Simulation summary

- monoclinic MnPSe3 in C2/m, No. 12, in the MnPTe3 lattice: PBE+D2 largest local magnetic moment (spin contribution) 2.848 Bohr magnetons [observed: unstrained MnPSe3 (R-3): ordered moment = 3.6 μB (for Mn, 1.5 K, neutron powder diffraction)]
- trigonal WSbS3 in P3m1, No. 156: rev-vdW-DF2 ΔH_f -0.11 eV per atom
- hexagonal MgCePd in P-62m, No. 189: DFT-PBEsol calculated bandgap energy 0.00 eV
- trigonal In2AlSb2As in P3m1, No. 156: DFT-PBEsol bulk modulus 50 GPa
- orthorhombic IrAg3 in Pmm2, No. 25: DFT-PBE ΔH_f 0.32 eV per atom
- rock-salt PbS: DFT-PBE mean atomic volume 27.0 Å^3/atom [observed: volume = 25.86 Å³/atom (120 K, diffraction)]
- trigonal W4S3Se5 in P3m1, No. 156, -2% (0001) biaxial strain: PBE+D3(BJ) (0001) out-of-plane strain 0.731 %
- tetragonal Li2ClF in P4/mmm, No. 123: DFT-PBE cell length a 3.374 angstrom, cell length c 4.640 angstrom, crystallographic density D_x 2.149 g/cc, mean NN distance 2.320 angstrom, distance from lithium to the closest atom in its first coordination shell 2.320 angstrom, longest Li–X distance (X = first-shell neighbor) 2.385 angstrom
- Hf3ZrSe8, freestanding sheet, +2.25% in-plane biaxial strain: RPBE+SOC conduction band minimum below the vacuum level 4.87 eV
- rock-salt NaBr in Fm-3m, +2% uniaxial strain along [001]: GW (G₀W₀@PBE) calculated bandgap energy 6.38 eV [observed: unstrained NaBr (NaCl structure, Fm-3m): band gap = 7.5 eV (approximate value)]
- trigonal TaWSe2Te2 in P3m1, No. 156: rev-vdW-DF2 cell length a 3.488 angstrom, cell length c 13.54 angstrom, crystallographic density D_x 9.054 g/cc, mean NN distance 2.644 angstrom
- rock-salt MgSe: B3LYP calculated direct gap E_g,dir 3.860 eV [observed: MgSe (zinc blende, F-43m): band gap = 4.05 eV (300 K)]